Computed values

Formula	Symmetry	Case	experimental value	Theory	Remark	Result
Al$_{2}$InSc$_{2}$N$_{5}$	R$\bar{3}$m	-	-	PET-MAD-S 1.6+D3(BJ) (machine-learned potential)	-	C44 149.5 GPa; Poisson's ratio (Hill) 0.218; longitudinal acoustic velocity (polycrystalline average) 9.043 km s⁻¹; polycrystalline transverse sound velocity 5.433 km s⁻¹; θ$_{D}$ from elastic constants 825.1 K
CuCo	R$\bar{3}$m	-	-	TPSS	-	largest local magnetic moment (spin contribution) 1.610 Bohr magnetons
SnHfS$_{2}$Se$_{2}$	-	nanosheet	-	DFT-PBEsol	-	computed energy gap 0.00 eV
SnPbPCl	R3m	-	-	PET-OMat-S (machine-learned potential)	-	G$_{H}$ 13.97 GPa; VRH Young's modulus 35.53 GPa; C11 62.15 GPa; C12 20.18 GPa; C13 18.65 GPa; C33 23.65 GPa
In$_{3}$ScY$_{2}$N$_{6}$	C2	uniaxial strain ε = +0.8% along [001]	-	DFT-r2SCAN	doubtful	harmonic mean of the directional hole effective masses 0.834 m0
NbGaPb$_{2}$O$_{6}$	Amm2	-	-	DFT-PBEsol	doubtful	effective mass of electrons 2.64 m0
ordered Hg$_{0.5}$Zn$_{0.5}$Te	R3m	under biaxial strain of +1% in the (0001) plane	-	DFT-PBEsol	-	lattice parameter a 4.492 Å; c-axis lattice parameter 21.69 Å; density 6.851 g/cm³; ⟨d$_{NN}$⟩ 2.688 Å; shortest Hg–neighbor distance in the first coordination shell 2.794 Å; longest Hg bond length in the first coordination shell 2.804 Å
Zn2HfSnO6	No. 14	(010) plane strained biaxially by +1.5%	-	DFT-PBEsol	-	harmonic mean of the directional hole effective masses 1.363 m0; strain energy per atom 4.652 meV atom⁻¹; ⟨σ$_{∥}$⟩ (tension positive) 4.628 GPa
pyrite-type PtAs$_{2}$	-	-	volume = 17.70 Å³/atom (diffraction)	WC	-	mean atomic volume 18.2 Å^3/atom
CrInF$_{4}$	P$\bar{4}$3m	-	-	LDA+U	-	DOS within ~0.2 eV of E$_{F}$ 0.953 states/eV per atom; spin polarization ratio near the Fermi energy 100 %; largest local magnetic moment (spin contribution) 2.979 Bohr magnetons
h-BN	P63/mmc	+2% uniaxial strain along [11-20]	-	GFN1-xTB (tight binding)	-	strain energy per atom 8.577 meV atom⁻¹; uniaxial normal stress (compression negative) 14.79 GPa
BiCuAg$_{2}$	P3m1	-	-	BLYP	-	DOS within ~0.2 eV of E$_{F}$ 0.364 states/eV per atom
NiCo$_{7}$	Pmm2	under biaxial strain of +1.5% in the (001) plane, other dimensions fixed	-	DFT-PBEsol	-	net magnetization 1.48 μB/atom
zinc-blende CdSe	F-43m	-	CdSe (P63mc): volume = 28.05 Å³/atom (diffraction)	PET-OMat-S (machine-learned potential)	-	mean atomic volume 29.9 Å^3/atom
ordered Hf$_{0.5}$Ti$_{0.5}$B	Pmc2$_{1}$	-	-	DFT-PBE	-	mean atomic volume 11.9 Å^3/atom
CaTiO3	P4mm	-	CaTiO3 (Pnma): volume = 11.18 Å³/atom (diffraction)	DFT-PBE	-	mean atomic volume 12.7 Å^3/atom
WMoS4	P-6m2	+1% biaxial strain in the (0001) plane	-	r2SCAN+rVV10	-	mean atomic volume 18.4 Å^3/atom
ordered Sn$_{0.75}$Ge$_{0.25}$Te	Pm$\bar{3}$m	-	-	DFT-PBE	-	density 6.176 g/cm³; ⟨d$_{NN}$⟩ 3.160 Å; lattice parameter a 6.321 Å; ⟨d⟩ from the Ge site to its 6 NNs 3.160 Å
SrLaFeTiO6	F-43m	-	-	DFT-PBEsol	-	lattice parameter a 7.639 Å; density 6.352 g/cm³; ⟨d$_{NN}$⟩ 2.053 Å; shortest Sr–neighbor distance in the first coordination shell 2.701 Å; longest Sr bond length in the first coordination shell 2.701 Å
NiPdCoFe	Pmmm	under biaxial strain of -3% in the (100) plane	-	DFT-PBEsol	-	DOS within ~0.2 eV of E$_{F}$ 0.785 states/eV per atom; spin polarization ratio near the Fermi energy -61.03 %; largest local magnetic moment (spin contribution) 2.836 Bohr magnetons; strain energy per atom 20.32 meV atom⁻¹; ⟨σ$_{∥}$⟩ (tension positive) -9.578 GPa
Ga$_{2}$O$_{3}$	P$\bar{4}$m2	-	-	DFT-PBE	doubtful	DOS within ~0.2 eV of E$_{F}$ 0.076 states/eV per atom
BeCd$_{2}$SeTe$_{2}$	P3m1	-	-	DFT-PBE	-	density 5.391 g/cm³; ⟨d$_{NN}$⟩ 2.548 Å; lattice parameter a 4.335 Å; c-axis lattice parameter 10.75 Å; ⟨d⟩ from the Be site to its 4 NNs 2.509 Å
Ru$_{4}$CSi$_{3}$	R3	-	-	DFT-r2SCAN	-	density 8.274 g/cm³; ⟨d$_{NN}$⟩ 2.199 Å; lattice parameter a 6.744 Å; c-axis lattice parameter 7.652 Å; ⟨d⟩ from the C site to its 13 NNs 2.692 Å
GaCuS$_{2}$	P4/mmm	-	-	DFT (LDA)	-	lowest zone-center optical phonon frequency (negative if imaginary) 75.21 1/cm
InTeI	-	sheet, +3% uniaxial strain along a shortest lattice vector, other dimensions held	-	RPBE	-	E$_{vac}$ − E$_{VBM}$ 6.08 eV
Cr$_{3}$Li$_{2}$O$_{7}$	P2$_{1}$/m	-	-	PBE+U	-	lattice parameter a 7.612 Å; unit-cell parameter b 3.701 Å; c-axis lattice parameter 9.204 Å; interaxial angle β in the conventional cell 97.70 deg
PbTi$_{2}$Li$_{4}$SiO$_{10}$	P$\bar{4}$m2	keeping the Li$_{4}$Ti$_{2}$SiGeO$_{10}$ lattice	-	DFT-PBEsol	-	computed E$_{g}$^dir 2.274 eV
ScYGaN3	Cm	-	-	SevenNet-l3i5 (machine-learned potential)	without LO-TO splitting	highest phonon wavenumber at q = 0 (without LO–TO splitting) 649 1/cm
TiSr$_{2}$N$_{2}$F$_{2}$	I4/mmm	-	-	WC	-	computed E$_{g}$^dir 0.428 eV
MoOS	P4/nmm	-	-	PET-OMAD-S (machine-learned potential)	doubtful: it relaxed to a cell whose proportions differ from the given one's by over 8%	mean atomic volume 13.0 Å^3/atom
Sn2Si2SO7	Cm	-	-	DFT (LDA)	doubtful	harmonic mean of the directional hole effective masses 0.988 m0
SrO	P63/mmc	started as wurtzite	-	PBE+D4	-	ΔE relative to P63/mmc -8.91 meV atom⁻¹